orthorhombic Ba2SrY3Ag3In3 (space group Imm2) / HSE12 / volume: 30.1 Å³/atom
tetragonal InAl4PSb4 (space group I-4), at 1.5 gigapascals / SevenNet-l3i5 (machine-learned potential) / volume: 28.4 Å³/atom
triclinic C20H14N2O8 (space group P-1), at 2 gigapascals / DFT (LDA) / volume: 8.2 Å³/atom [experiment: C20H14N2O8 (P-1) at ambient pressure: volume 9.84 Å³/atom (296 K, diffraction)]
rock salt SrO / r2SCAN+D3(BJ) / volume: 17.1 Å³/atom [experiment: volume 14.99 Å³/atom (diffraction)]